Simulation summary

According to DFT-LDA, ordered Ga0.5Al0.5As0.5Sb0.5 (P3m1) has a volume of 24.9 Å³ per atom. At the DFT-LDA level, Si2CSn (R3m) (at 8 GPa) shows a volume of 14.8 Å³ per atom. At the SevenNet-l3i5+D3(BJ) (machine-learned potential) level, CsNaHI (P4mm) shows a volume of 35.6 Å³ per atom. According to r2SCAN meta-GGA, PbHgTe2 (R-3m) (at 2 GPa) has a volume of 30.2 Å³ per atom. According to SevenNet-l3i5 (machine-learned potential), Ag3Sn (P-6m2) (at 2.5 GPa) has a volume of 19.7 Å³ per atom. Measurements on Ag3Sn (Pmmn) at ambient pressure find a volume of 18.49 Å³/atom (diffraction). At the rVV10 level, GeBi3InTe7 (P3m1) (at 2 GPa) shows a volume of 32.4 Å³ per atom. According to DFT (PBE), Bi3PO7 (P-1) has a volume of 14.0 Å³ per atom. According to DFT (PBEsol), Mn2NiS2Se (P3m1) (remark: doubtful) has a volume of 15.1 Å³ per atom. According to MACE-MPA-0 (machine-learned potential), Hf2ZrSe6 (Immm) has a volume of 23.1 Å³ per atom. According to r2SCAN meta-GGA, Ta6CN2 (C2/m) has a volume of 13.5 Å³ per atom. According to GFN1-xTB (tight binding), C (Fd-3m) (-0.5% biaxial strain in the (001) plane) has a volume of 5.5 Å³ per atom. Experiment gives unstrained C (Fd-3m) a volume of 5.67 Å³/atom (293 K, diffraction). According to PBE+D3(BJ), In7P5As2 (R3m) (+0.5% biaxial strain in the (0001) plane) has a volume of 26.8 Å³ per atom. At the DFT (PBE) level, Pb3SeTe2 (P-3m1) (at 2 GPa) shows a volume of 32.0 Å³ per atom. At the rigid-ion Morse (force field) level, BaSrTi2O6 (Fm-3m) (+3% uniaxial strain along [111]) shows a volume of 12.7 Å³ per atom. At the DFT (PBE) level, SrPbTi2O6 (P4/mmm) shows a volume of 12.4 Å³ per atom. According to PBE+D3(BJ), Janus SnSSe has a volume of 24.0 Å³ per atom. According to PBE+D3(BJ), RbGeBr2I (P4/mmm) has a volume of 35.4 Å³ per atom. At the r2SCAN meta-GGA level, CoNi2Si (Fm-3m) (remark: doubtful) shows a volume of 10.7 Å³ per atom. According to DFT (PBE), DyMn2Pt4In2 (P63/mmc) has a volume of 19.2 Å³ per atom. At the DFT (PBE) level, Hf2Zr6Co3Ni (C222) shows a volume of 18.2 Å³ per atom. At the PET-OMAD-S (machine-learned potential) level, ordered PbS0.5Se0.5 (R-3m) shows a volume of 27.1 Å³ per atom. At the DFT-LDA level, gallium monophosphide (GaP) (-2% biaxial strain in the (110) plane) shows a volume of 19.2 Å³ per atom. Measurements on unstrained GaP (F-43m) find a volume of 20.24 Å³/atom (diffraction). According to optB88-vdW, Cu2H2OS (Pm) (-1.6% biaxial strain in the (001) plane) (remark: doubtful: it relaxed to a cell whose proportions differ from the given one's by over 8%) has a volume of 11.3 Å³ per atom. According to DFT (PBE), Li4SnS3O (Cmc21) has a volume of 17.6 Å³ per atom.